1. ordered In₀.₅Ga₀.₅S in Cm, monoclinic: MS1 hole effective mass mh* harmonically averaged over directions 0.438 m_e
2. K₂CuF₂Br₂ in C2/m, monoclinic: PBEsol+DMFT largest paramagnetic-state d-shell local moment at long times 0.916 Bohr magnetons, maximum instantaneous local moment of a d shell 0.961 Bohr magnetons
3. Si₄C₃Ge in P4̄3m, cubic: DFT (PBEsol) mean atomic volume 12.6 Å3/atom
4. Hf6PtAl2 in P-62m, -2% biaxial strain in the (11-20) plane: DFT (r2SCAN) minimum optical phonon frequency ω_min at the Γ point (imaginary modes negative) 82.56 cm^-1
5. BaCu₂Te₂ in I4/mmm, tetragonal: DFT (r2SCAN) (remark: doubtful) average electron effective mass 0.45 m_e
6. Pd2Tl3 in P-3m1, -1.6% biaxial strain in the (10-10) plane: DFT (r2SCAN) (remark: without LO-TO splitting) ω_max(Γ) 158 cm^-1
7. CaMgBiCl in R-3m: PBEsol+D3(BJ) mean atomic volume 26.7 Å3/atom
8. In₂AlP₂As in P3m1, trigonal, +0.5% biaxial strain in the (0001) plane: DFT (r2SCAN) perpendicular strain ε⊥ along the (0001) normal -0.268 %
9. Si₃Ge₂Sn in I4̄m2, tetragonal, -3.6% uniaxial strain along [001], other dimensions held: revM06 computed VBM–CBM gap 1.64 eV
10. Sr4CdSnP2As2 in Pm: DFT (r2SCAN) average electron effective mass 0.33 m_e
11. ZrPt₂SSe₅ in P3m1, trigonal, +2.25% uniaxial strain along [0001]: r2SCAN+D3(BJ) (remark: doubtful: the gap is so narrow that the bands may be crossed or inverted) computed smallest valence-to-conduction band gap at the same k-point 0.918 eV
12. Cu₃AsS₄ in P4̄3m, cubic: PET-OMat-S (machine-learned potential) mean atomic volume 18.7 Å3/atom; vs expt.: Cu3AsS4 (Pmn21): volume = 18.27 Å³/atom (diffraction)
13. ordered GeSSe₀.₅Te₀.₅ in P3m1, trigonal: vdW-DF3-opt2 mean atomic volume 22.1 Å3/atom
14. Ag₂ZnF₄ in I4̄, tetragonal: DFT (r2SCAN) (remark: doubtful) hole effective mass mh* harmonically averaged over directions 5.828 m_e
15. CrPt₅ in P4/mmm, tetragonal: DFT (r2SCAN) (remark: without LO-TO splitting) ω_max(Γ) 260 cm^-1
16. ordered AlP₀.₅Sb₀.₅ in Pmc2₁, orthorhombic, -0.5% biaxial strain in the (001) plane: DFT (r2SCAN) energy difference ΔE with respect to the unstrained lattice 0.623 meV atom⁻¹, mean in-plane stress σ∥ (positive = tensile) -0.815 GPa
17. ordered PbS₀.₇₅Se₀.₇₅Te₀.₅ in P3m1, trigonal: rVV10 formation enthalpy -0.10 eV per atom
18. Cs3Ta2BiO9 in P-3m1: hybrid DFT (HSE06) formation enthalpy -1.89 eV per atom
19. InGaAl2N4 in Amm2: DFT (PBEsol) (remark: without LO-TO splitting) ω_max(Γ) 720 cm^-1
20. HfPdGa in P-6m2: SCAN+rVV10 electronic density of states near the Fermi level (within about 0.4 eV) 0.624 states/eV per atom
21. Sc₂Se₃ in Pnma, orthorhombic, +1.5% biaxial strain in the (001) plane: DFT (r2SCAN) energy difference ΔE with respect to the unstrained lattice 4.047 meV atom⁻¹, mean in-plane stress σ∥ (positive = tensile) 1.992 GPa
22. V5Al in Cmmm: HISS mean atomic volume 13.3 Å3/atom
23. MoO₃ in P4̄2₁m, tetragonal: r2SCAN+rVV10 formation enthalpy -2.08 eV per atom; vs expt.: MoO3 (Pnma): formation enthalpy = -754.3 kJ/mol
24. ZrGeO₄ in I4₁/a, tetragonal, at 5 GPa: rigid-ion Morse (force field) mean atomic volume 10.3 Å3/atom; vs expt.: ZrGeO4 (I41/a) at ambient pressure: volume = 10.41 Å³/atom (diffraction)
25. CaMgO2 in Pmmn: DFT (r2SCAN) static k value 27.0
26. YCu₅Te in P4/mmm, tetragonal: PET-OMat-S (machine-learned potential) mean atomic volume 17.8 Å3/atom
27. SrGe₂Br₅Cl in Cm, monoclinic: hybrid DFT (HSE06) computed VBM–CBM gap 3.32 eV
28. BaBe₂Sb₂ in I4/mmm, tetragonal: SCAN (remark: doubtful: it includes the strain energy of another functional's geometry) formation enthalpy -0.39 eV per atom
29. CaHfN₂ in I4̄2d, tetragonal: hybrid DFT (HSE06) computed smallest valence-to-conduction band gap at the same k-point 3.759 eV
30. BaPtSb₂ in P2/m, monoclinic: BEEF-vdW mean atomic volume 30.7 Å3/atom
31. Rb2MgCdF6 in Fm-3m: DFT (r2SCAN) (remark: doubtful: two programs disagree under PBEsol) hole effective mass mh* harmonically averaged over directions 8.562 m_e
32. Cd₃Se₂Te in Imm2, orthorhombic: HLE16 direction-averaged optical dielectric constant 5.490, n_avg (long-wavelength limit, mean over directions) 2.343